DFT results

PtSnTe$_6$Zr [Cm, No. 8]
functional: DFT-r2SCAN
theoretical VBM–CBM gap: 0.32 eV

NbO$_8$Ti$_2$V [P2/m, No. 10]
functional: DFT-r2SCAN
theoretical VBM–CBM gap: 0.44 eV

CoV$_3$ [Pm-3n, No. 223]
functional: DFT-HSE06
theoretical VBM–CBM gap: 0.00 eV

Pd$_3$Si$_4$ [R-3m, No. 166]
functional: HLE17
theoretical VBM–CBM gap: 0.00 eV

MgTe [P42/mnm], +1% uniaxial strain along [100], other dimensions held
functional: DFT-HSE06
remark: doubtful: the k-points may have missed a band edge, or a crossing of bands
theoretical VBM–CBM gap: 3.25 eV
measured: unstrained MgTe (F-43m): band gap 3.5 eV (quoted in the Experimental column of Table 1)

Hg$_6$S$_2$SeTe$_3$ [C2/m, No. 12]
functional: DFT-HSE06
theoretical VBM–CBM gap: 0.00 eV

Na$_3$Te$_4$V [R3m, No. 160]
functional: DFT (LDA)
theoretical VBM–CBM gap: 0.00 eV

L12 FePt$_3$ [Pm-3m, No. 221], at 7.5 GPa
functional: MVS
remark: not the ground state
theoretical VBM–CBM gap: 0.00 eV

CaCd$_2$O$_4$Sr [I4/mmm, No. 139], on the lattice of SrCaCu2O4
functional: DFT-r2SCAN
theoretical VBM–CBM gap: 0.00 eV

Hf$_3$Pd [Pm-3n, No. 223]
functional: DFT-r2SCAN
theoretical VBM–CBM gap: 0.00 eV

O$_2$Rb$_5$RhTe [P4/mmm, No. 123], on the lattice of Rb5RhSeO2
functional: DD-r²SCANH
theoretical VBM–CBM gap: 3.47 eV

HfIn$_2$MgO$_6$ [R-3, No. 148], on the lattice of MgLa2HfO6
functional: DFT-r2SCAN
theoretical VBM–CBM gap: 2.33 eV

GaMnRh$_2$ [Fm-3m, No. 225]
functional: OFR2
theoretical VBM–CBM gap: 0.00 eV

P$_4$PdSn$_3$ [Pc, No. 7]
functional: DFT-HSE06
theoretical VBM–CBM gap: 0.00 eV

BaNi4O7 [P63/m]
functional: DFT-PBEsol
theoretical VBM–CBM gap: 0.00 eV

C12H12N2Te2 [P-1], -1.5% uniaxial strain along [001]
functional: optB88-vdW
theoretical VBM–CBM gap: 1.31 eV